Calculated properties

Calculations on CsIBr (space group I4/mmm) with hybrid DFT (HSE06) yield a computed band gap of 2.83 eV.
Calculations on LiSi (space group P-43m) with hybrid DFT (HSE06) yield a computed band gap of 0.00 eV.
When As2TeSe2 (amorphous) is measured, the optical gap is 1.0 eV (298 K, glass; edge at 15% transmission, 0.178 cm thick (absorption about 8 cm-1), optical transmission). With hybrid DFT (HSE06), we obtain for triclinic As2TeSe2 (space group P1, #1) a computed band gap of 1.35 eV.
Measurements on UB4 (P4/mbm) find a band gap of 0 eV (a metal, no gap). With DFT (PBE), we obtain for orthorhombic UB4 (space group Pmmm, #47) a computed band gap of 0.00 eV.
With r2SCAN+U+rVV10, we obtain for monoclinic Fe3(PO4)2·8H2O (space group C2/m, #12) a computed band gap of 3.26 eV.
With r2SCAN+U, we obtain for tetragonal CrO2 (space group I4/m, #87) a computed band gap of 0.00 eV.
With r2SCAN+rVV10, we obtain for Th2CCl2 (space group P-3m1) a computed band gap of 0.00 eV.
Measurements on TlInS2 (layered, C2/c) find a band gap of 2.28 eV (fundamental absorption edge). With G0W0 with spin-orbit coupling, we obtain for TlSe-type TlInS2 a computed band gap of 1.66 eV.
Calculations on orthorhombic As3PS3 (space group Pnma, #62) with r2SCAN+D4 yield a computed band gap of 2.41 eV.
Calculations on trigonal NbSeCl (space group P-3m1, #164) with vdW-DF-cx yield a computed band gap of 0.63 eV.
Calculations on orthorhombic LaSnSi (space group Cmcm, #63) with DFT (r2SCAN) yield a computed band gap of 0.00 eV.
Calculations on LaHSe (space group P63/mmc) with DD-r2SCANH with spin-orbit coupling yield a computed band gap of 3.27 eV.
With hybrid DFT (HSE06), we obtain for orthorhombic Cs2NaLaP2 (space group Ibam, #72) a computed band gap of 1.97 eV.
Experiment gives Sr2SiS4 (P21/m) an optical gap of 4.35 eV (roughly, the onset of absorption, at an unstated temperature, by diffuse reflectance, on a powder). Calculations on Sr2SiS4 (space group Ama2) with hybrid DFT (HSE06) yield a computed band gap of 4.44 eV.
Calculations on tetragonal KAlF4 (space group P4/mbm, #127) with hybrid DFT (HSE06) yield a computed band gap of 9.66 eV.
Calculations on orthorhombic NaCaBi (space group Pnma, #62) with hybrid DFT (HSE06) yield a computed band gap of 0.88 eV.
In the lab, LiAlSe2 (Pna21) shows a band gap of 3.6 eV (powder, optical band gap). With r2SCANh, we obtain for LiAlSe2 (space group I-42d) a computed band gap of 4.10 eV.
Calculations on rhombohedral LiThNSe (space group R-3m, #166) with r2SCANh yield a computed band gap of 2.53 eV.
With hybrid DFT (HSE06), we obtain for orthorhombic SrPbZr2S6 (space group Pmc2_1, #26) a computed band gap of 1.76 eV.
Calculations on orthorhombic ZnWTeO6 (space group P2_12_12, #18) with hybrid DFT (HSE06) yield a computed band gap of 4.71 eV.
With HSEsol, we obtain for cubic K2CuRhCl6 (space group Fm-3m, #225) (spin-restricted) a computed band gap of 1.58 eV.
With DFT (PBE), we obtain for tetragonal NaF2 (space group I4/mmm, #139) a computed band gap of 0.00 eV.
Calculations on YHBr2 (space group P63/mmc) with DFT (PBE) yield a computed band gap of 3.75 eV.
With hybrid DFT (HSE06), we obtain for Sr3Ga2O5Cl2 (space group I4/mmm) a computed band gap of 3.63 eV.
Calculations on tetragonal NaCuS2 (space group P4/nmm, #129) with hybrid DFT (HSE06) yield a computed band gap of 0.83 eV.
With hybrid DFT (HSE06), we obtain for tetragonal BeAl2S4 (space group I-42m, #121) a computed band gap of 3.97 eV.
Calculations on LuAsO3 (space group R-3) with hybrid DFT (HSE06) yield a computed band gap of 4.51 eV.
Calculations on trigonal SrTiTeO6 (space group P312, #149) with r2SCANh yield a computed band gap of 4.08 eV.
With DD-r2SCANH with spin-orbit coupling, we obtain for tetragonal RaWO4 (space group I4_1/a, #88) a computed band gap of 8.00 eV.
Calculations on MgGa2S4 (space group I-4) with hybrid DFT (HSE06) yield a computed band gap of 3.91 eV.
With hybrid DFT (HSE06), we obtain for monoclinic AgBS3 (space group P2_1/c, #14) a computed band gap of 2.40 eV.
Calculations on tetragonal TlLa5S8 (space group I-4, #82) with hybrid DFT (HSE06) yield a computed band gap of 2.13 eV.